Calculated properties

According to HSE06, ordered SnS1.75Se0.25 (P3m1, trigonal) has a calculated smallest direct gap of 1.821 eV. At the PBE0 level, PbGeP2 (P3m1, trigonal) (-2.4% biaxial strain in the (0001) plane) shows a calculated smallest direct gap of 1.903 eV. At the PBEsol level, ordered Ga0.75Al0.25N (P3m1, trigonal) (at 5 GPa) shows a calculated smallest direct gap of 2.474 eV. In the lab, Ga0.75Al0.25N (alloy, P63mc) shows a band gap of 3.95 eV (film, 106 nm, 300 K, spectroscopic ellipsometry). At the PBE0@PBE level, NaCl (on the lattice of AgCl) shows a calculated smallest direct gap of 7.402 eV. In experiments on unstrained NaCl (cubic, Fm-3m), the band gap is 8.8 eV. At the PBE0@PBE level, zinc-blende HfC (+1.2% uniaxial strain along [111]) (remark: doubtful: the step to a band edge, which was taken from another method's bands, may not hold here) shows a calculated smallest direct gap of 1.500 eV. At the r2SCAN0 level, GaInPSb (Pmm2) (+2% biaxial strain in the (001) plane, other dimensions held) (remark: doubtful: the run may have ended in a false, metastable or unconverged electronic or spin state) shows a calculated smallest direct gap of 0.259 eV. According to HSE06, 3R-CuAlO2 has a calculated smallest direct gap of 4.017 eV. According to PW91, HfSnTe2Se2 (C2, monoclinic) has a calculated smallest direct gap of 0.450 eV. At the PBE level, MgZn5S6 (Cm) shows a calculated smallest direct gap of 2.203 eV. At the LAK level, InGaAlSb3 (P3m1, trigonal) shows a calculated smallest direct gap of 0.165 eV. According to r2SCAN, BaSrHfZrO6 (F-43m) (+1% biaxial strain in the (001) plane) has a calculated smallest direct gap of 3.898 eV. According to HSE06, rock-salt ScN (Fm-3m) (remark: doubtful: the step to a band edge, which was taken from another method's bands, may not hold here) has a calculated smallest direct gap of 2.027 eV. Measurements on ScN (Fm-3m) find a smallest direct gap of 2.1 eV (rock-salt). At the PBE level, RbKMg2F6 (P4/mmm, tetragonal) (-2.4% biaxial strain in the (001) plane, other dimensions held) shows a calculated smallest direct gap of 7.354 eV. At the PBE level, farringtonite (Mg3P2O8) (+1.5% shear strain between [100] and [010]) shows a calculated smallest direct gap of 5.154 eV. At the PBE level, Y8O8STe3 (P4/mmm) (at 4 GPa) shows a calculated smallest direct gap of 1.703 eV. According to GLLB-SC, Hf2TiSiO8 (I-4m2) (+2.4% uniaxial strain along [110], other dimensions held) has a calculated smallest direct gap of 6.351 eV. At the AM05 level, HfTeO4 (Cmmm) shows a calculated smallest direct gap of 1.797 eV. At the HSE06@PBE level, W2Mo2S3Te5 (Pm, monoclinic) (+1.5% uniaxial strain along [100]) shows a calculated smallest direct gap of 1.288 eV. According to LDA, a 2D sheet of BO2N (+0.5% uniaxial strain in its plane, at right angles to a shortest lattice vector) has a calculated smallest direct gap of 0.290 eV. According to LDA, rhombohedral KNbO3 (R3m) (+0.8% biaxial strain in the (0001) plane) has a calculated smallest direct gap of 2.527 eV. At the LDA (VWN) level, Pb2SSe (P4/nmm) shows a calculated smallest direct gap of 0.239 eV. As measured, PbS0.5Se0.5 (alloy, Fm-3m) has a band gap of 0.33 eV (300 K). At the mBJ level, Cu2SnWO6 (R-3, rhombohedral) shows a calculated smallest direct gap of 0.618 eV. At the PBE0 level, NaMgAs (P4/nmm, tetragonal) (-2.25% biaxial strain in the (001) plane, other dimensions held) shows a calculated smallest direct gap of 2.608 eV. At the HSE06 level, Mn2SnTiO6 (R3, rhombohedral) shows a calculated smallest direct gap of 2.915 eV and a largest atomic spin magnetic moment of 4.572 μB. According to r2SCAN, YTaO4 (P21, monoclinic) has a calculated smallest direct gap of 3.778 eV. Experimentally, YTaO4 (C2/c) has a band gap of 5.0 eV (transmittance). According to r2SCAN, ordered Ga0.8Al0.2P (Cm, monoclinic) (+2% biaxial strain in the (001) plane) has a calculated smallest direct gap of 2.017 eV. At the HSE06 level, ScGe2SbSe5 (P3m1, trigonal) shows a calculated smallest direct gap of 0.992 eV. According to HSE06, m-HfO2 has a calculated smallest direct gap of 5.733 eV. In the lab, it shows a smallest direct gap of 5.61 eV (monoclinic, powder, 300 K, diffuse reflectance). According to rSCAN, BiScO3 (P3m1) has a calculated smallest direct gap of 1.673 eV. At the HSE06@PBE level, ordered In0.5Al0.5N (P3m1, trigonal) (-1.5% biaxial strain in the (0001) plane) shows a calculated smallest direct gap of 2.099 eV. Experimentally, In0.5Al0.5N (alloy, wurtzite, P63mc) has an optical gap of 2.56 eV (film, sputtered on sapphire, degenerate n-type 10^20-10^21 cm-3, Burstein-Moss shifted). At the r2SCAN level, perovskite KMgF3 (Pm-3m) shows a calculated smallest direct gap of 8.613 eV. At the PBE0@PBE level, a 2D sheet of Al2InGaTeSe3 (-2% biaxial strain in its plane) shows a calculated smallest direct gap of 3.123 eV.